First-principles data

formula & symmetry & case & theory & remark & result & observed \\
\hline
PtC2O2Cl2 & P-1, triclinic & - & r2SCAN+D4 & - & volume 20 Å³ per atom & - \\
NaSrAs & F-43m & - & r2SCAN+rVV10 & - & magnetic moment 0.0 μB per atom & - \\
Cs2CoAlO4 & C2, monoclinic & - & r2SCAN+U & - & formation energy -2.1 eV per atom & - \\
Rb2O2 & Immm & - & r2SCAN meta-GGA & - & energy to give off O2 2.64 eV per molecule; mass that the first step gives off as O2 7.9 % & - \\
TiCl3 & Pm-3m, cubic & - & rev-vdW-DF2 & - & formation energy -1.6 eV per atom & TiCl3 (phase not stated): formation enthalpy -172.3 kcal/mol, or -1.868 eV/atom (298 K, reduction equilibria) \\
GdTeS & Cmce, orthorhombic & - & DFT (PBE) & - & volume 28 Å³ per atom & - \\
LaVO4 & I41/a, tetragonal & nonmagnetic calculation & r2SCAN meta-GGA & - & bulk modulus 135 GPa & LaVO4 (P21/c): bulk modulus 106 GPa (equation of state) \\
Fe2CoGa & F-43m, cubic & - & r2SCAN meta-GGA & - & formation energy -0.1 eV per atom & - \\
LuAgF4 & I4/mcm, tetragonal & gap: HSE06, wavelength: 589, thickness: 500 & r2SCAN with independent particles and HSE06's gap, where absorption reaches 1 per μm & by direct transitions alone, 1.25 eV above the indirect gap & photon energy at which absorption reaches 1 per μm 5.46 eV & - \\
TiMoPd6 & P63/mmc, hexagonal & - & r2SCAN meta-GGA & - & volume 15 Å³ per atom & - \\
tetragonal Sr2CoOsO6 & - & - & r2SCAN meta-GGA & - & magnetic moment 0.0 μB per atom & - \\
BOBr & P41, tetragonal & - & r2SCAN meta-GGA & - & volume 23 Å³ per atom & - \\
CoFeO3 & C2/m & - & r2SCAN+U & - & formation energy -1.4 eV per atom & - \\
Pb6Mn6O19 & R-3m, rhombohedral & - & r2SCAN+U & - & volume 13 Å³ per atom & - \\
Ni3Se2S & Cmcm, orthorhombic & - & r2SCAN meta-GGA & - & formation energy -0.4 eV per atom & - \\
La3VAs5 & P63/mcm & - & DFT (PBE) & - & magnetic moment 0.1 μB per atom & - \\